Crystal; Symmetry; Case; Theory; Remark; Result; expt.
IrSnO₄; No. 65; (100) biaxial strain, ε = +3%; DFT-PBE; doubtful; energy relative to the unstrained structure 30.89 meV atom⁻¹; -
rutile ZnF₂; No. 136; (001) biaxial strain, ε = +1.6%; DFT-PBE; -; cell volume per atom 12.5 Å3/atom; unstrained ZnF2 (P42/mnm): volume = 11.55 Å³/atom (diffraction)
Au₂MnSnS₄; No. 121; -; SCAN; -; net spin moment 0.61 μB per atom; -
HfZr₂SnO₈; No. 21; -; DFT-PBEsol; -; CBM effective mass 0.97 m₀; -